First-principles data

PBEsol run on Cd3Hg2ZnTe6 in Cm, -3% biaxial strain in the (001) plane finished: volume = 32 Å³ per atom
PBEsol run on La2ScInO6 in P2_1/c finished: volume = 13 Å³ per atom
LDA run on LaMnSiN in P4/nmm, -1.2% uniaxial strain along [001] finished: volume = 15 Å³ per atom
MACE-MPA-0+D3(BJ) (machine-learned potential) run on krypton (Kr) in Fm-3m finished: volume = 49 Å³ per atom
PET-MAD-S 1.6 (machine-learned potential) run on Cr3C2 in Cmcm finished: volume = 9 Å³ per atom [observed: Cr3C2 (Pnma): volume 9.02 Å³/atom (diffraction)]
PBEsol run on Cr2Ni2C in R-3m finished: volume = 10 Å³ per atom
r2SCAN run on BaCa3S4 in Cmmm finished: volume = 26 Å³ per atom
r2SCAN+rVV10 run on HfRuFeGe in F-43m finished: volume = 14 Å³ per atom
r2SCAN run on GeSi3 in Pmmn finished: volume = 21 Å³ per atom
rSCAN run on RhPb2 in Fm-3m finished: volume = 24 Å³ per atom [observed: RhPb2 (I4/mcm): volume 21.64 Å³/atom (diffraction)]
HSE06 run on Cd3Pb2Se5 in Imm2 finished: volume = 33 Å³ per atom
r2SCAN run on SrV2O6 in P-31m finished: volume = 13 Å³ per atom [observed: SrV2O6 (Pnma): volume 12.49 Å³/atom (diffraction)]
EAM (force field) run on TaW7 in C2/m, +1.6% uniaxial strain along [100] finished: volume = 16 Å³ per atom
r2SCAN run on CrMn2Pt in Fm-3m (remark: doubtful) finished: volume = 15 Å³ per atom
r2SCAN+D3(BJ) run on CuZnScO3 in P3m1 finished: volume = 11 Å³ per atom
r2SCAN run on Zr2Si5C4Ge3 in R3m, at 1 GPa finished: volume = 16 Å³ per atom
r2SCAN+D3(BJ) run on lithium gallium selenide (LiGaSe2) in P4/nmm, Pccm order with 0% unlike pairs finished: volume = 19 Å³ per atom [observed: LiGaSe2 (Pna21): volume 22.98 Å³/atom (diffraction)]
rev-vdW-DF2 run on carbon disulfide (CS2) in Pa-3, -1.6% biaxial strain in the (001) plane finished: volume = 26 Å³ per atom
PBEsol run on ZnNiO2 in Pmmm finished: volume = 9 Å³ per atom
rev-vdW-DF2 run on HfTi2S4Se2 in P-3m1 finished: volume = 21 Å³ per atom
SevenNet-0 (machine-learned potential) run on Co3Cd2 in P4/mmm (remark: doubtful: it relaxed to a cell whose proportions differ from the given one's by over 8%) finished: volume = 15 Å³ per atom
r2SCAN+D3(BJ) run on tetraphosphorus triselenide (P4Se3) in R-3m finished: volume = 20 Å³ per atom
r2SCAN+D3(BJ) run on WZrS4 in Cmm2 finished: volume = 20 Å³ per atom
PBEsol run on MgPt2Ni in P4/mmm, no spin finished: volume = 14 Å³ per atom
PET-OMat-S (machine-learned potential) run on Ce2NOCl in P2_1/m finished: volume = 20 Å³ per atom
PBEsol run on Zn2In2GaGe in P1, +0.8% biaxial strain in the (001) plane finished: volume = 20 Å³ per atom
MACE-MPA-0 (machine-learned potential) run on Li4CdN2 in C2/m finished: volume = 11 Å³ per atom
PET-OMAD-S (machine-learned potential) run on Ta2W3Ge in Cmmm finished: volume = 16 Å³ per atom
r2SCAN+D3(BJ) run on Sr9Cd4Bi9 in Pbam, -1% biaxial strain in the (010) plane finished: volume = 34 Å³ per atom
PET-MAD-S 1.6 (machine-learned potential) run on D022 NbPd3, -1.2% biaxial strain in the (001) plane finished: volume = 15 Å³ per atom [observed: unstrained NbPd3 (I4/mmm): volume 15.01 Å³/atom (diffraction)]
PBEsol run on α-cristobalite germanium dioxide, -2.4% uniaxial strain along [110] finished: volume = 15 Å³ per atom [observed: unstrained GeO2 (P42/mnm): volume 9.26 Å³/atom (diffraction)]
r2SCAN+D3(BJ) run on C6H12Se2 in P-1, at 0.5 GPa finished: volume = 10 Å³ per atom